Measurements on unstrained ZrSiO4 (I41/amd) find a band gap of 7.1 eV (estimate from synchrotron-excited luminescence spectra). Calculations on ZrSiO4 in P-4m2 (on the lattice of ZrTiO4) with PBE yield a calculated band gap of 1.04 eV.
With HSE06, we obtain for InScO3 in #194 (+1.5% biaxial strain parallel to (0001)) a calculated band gap of 3.79 eV.